* Be2Al2S5 (space group P1): HSE06 calculated band gap 4.00 eV
* MnS2 (space group Pnnm): r2SCAN calculated band gap 0.00 eV [experiment: MnS2 (Pa-3): band gap 2.0 eV (approximate value quoted from Zhou et al.)]
* HAsO2 (space group Pca21): r2SCAN+D4 calculated band gap 4.10 eV
* Cs2TiGe3O9 (space group R32): an optimally tuned hybrid with spin-orbit coupling calculated band gap 6.37 eV
* MgNb2O4 (space group Pnnm): r2SCAN calculated band gap 1.63 eV
* half-Heusler TiIrSb (space group F-43m): r2SCAN calculated band gap 1.08 eV [experiment: optical gap 2.4 eV (diffuse reflectance)]
* K2NiF4-type Sr2TiO4: HSE06 calculated band gap 3.57 eV [experiment: band gap 3.5 eV (powder, UV-Vis against BaSO4)]
* BaSrTh2N4 (space group R-3m): HSE06 calculated band gap 1.22 eV